Computed values

When MgAsP (space group I212121) (1 + 1 superlattice) is calculated with DFT-PBEsol (remark: doubtful), the ⟨ε_∞⟩ is 10.42 and the direction-averaged n(0) is 3.228. When SnGeO4 (space group Cmmm, #65) is calculated with LAK (remark: doubtful: it includes the strain energy of another functional's geometry), the E_f is -1.9 eV/atom. We ran DFT-PBEsol on LaCmBr3Cl3 (space group P-6, #174) (periodic 1/1 multilayer) and found that its hole effective mass (harmonic mean over directions) is 1.661 m₀ and its maximum site-projected spin moment is 6.729 μB. When CrWNi6 (space group P4/mmm) (1 + 1 superlattice) is calculated with DFT-r2SCAN, the calculated energy band gap is 0.0 eV. When BaLi2O2 (space group I41/amd) is calculated with MACE-MPA-0 (machine-learned potential), the bulk elastic modulus is 56 GPa. We ran MACE-MPA-0 (machine-learned potential) on Ta2NiRh (space group Pmm2) (1 + 1 superlattice) and found that its frequency of the highest optical mode at Γ in the computed cell is 176.2 cm⁻¹. We ran r2SCAN+D3(BJ) on a freestanding sheet of HgSnSe2 (two monolayers in the same orientation, selenium above selenium) and found that its lattice constant a is 4.206 Å, its mean nearest-neighbour (NN) spacing is 2.673 Å, its vertical distance between the top and bottom atoms is 13.79 Å and its center-to-center interlayer distance is 8.726 Å. When Co2ZnSi (space group P4/mmm) is calculated with MS1, the near-Fermi-level density of states (DOS, window half-width ≈ 0.4 eV) is 0.462 states/eV per atom. When L12 AlPt3 is calculated with RPA@r2SCAN, the E_f is -0.7 eV/atom. When AlPt3 (P4/mbm) is measured, the formation enthalpy is -0.7255 eV/atom (quoted from the de Boer 1988 and Pretorius 1991 compilations). When ZnCo4Fe2Si (space group P4/mmm, #123) (periodic 1/1 multilayer) is calculated with r2SCAN-L, the magnetization M is 1.3 Bohr magnetons per atom. When CdZnFr2As2 (space group P-6m2, #187) (periodic 2/2 multilayer) is calculated with PET-MAD-S 1.6 (machine-learned potential), the elastic modulus C44 is 9.88 GPa, the Poisson's ratio (Voigt–Reuss–Hill average) is 0.274, the longitudinal wave velocity of the polycrystalline aggregate is 2.883 km/s, the transverse elastic wave velocity in the polycrystal is 1.608 km/s and the θ_D from elastic constants is 164.0 K. When A15 PtNb3 is calculated with PBEsol+DMFT, the largest lasting magnetic moment of any d shell in the paramagnetic regime is 0.152 μB, the largest instantaneous d-electron local moment is 1.736 μB and the quasiparticle mass enhancement factor m*/m_b is 1.128. We ran WC on WMnP2 (space group P63/mmc, #194) and found that its calculated energy band gap is 0.0 eV. When ZnMg3Se4 (space group P-43m, #215) is calculated with GW (G0W0 from PBEsol), the median optical transition energy E_med is 7.237 eV. We ran PET-OMat-S (machine-learned potential) on AlZr3B (space group Pm-3m, #221) and found that its Poisson's ratio (Voigt–Reuss–Hill average) is 0.222, its longitudinal wave velocity of the polycrystalline aggregate is 6.466 km/s, its transverse elastic wave velocity in the polycrystal is 3.865 km/s and its θ_D from elastic constants is 472.0 K. We ran DFT-HSE06 on tetragonal zirconia and found that its lattice constant a is 3.591 Å, its c-axis lattice parameter is 5.198 Å, its calculated density is 6.106 g/cm3, its mean nearest-neighbour (NN) spacing is 2.073 Å and its average distance d_avg from Zr to the 4 nearest atoms is 2.073 Å. When ZrO2 (P42/nmc) is measured, a = 3.592, c = 5.179 Å (diffraction) and the density is 6.1 g/cm³ (tetragonal).